trigonal platinum disulfide [#164] by DFT-LDA → volume 16.5 Å³ per atom; vs measured: volume = 18.26 Å³/atom (diffraction)
tetragonal AsOYZn [#129] by MACE-MPA-0 (machine-learned potential) → volume 17.4 Å³ per atom